Computed values

monoclinic TaNi₃; HSEsol; formation energy: -0.35 eV/atom
perovskite strontium germanate; r²SCANh; calculated band gap: 1.98 eV; vs experiment: band gap = 2.7 eV (cubic perovskite)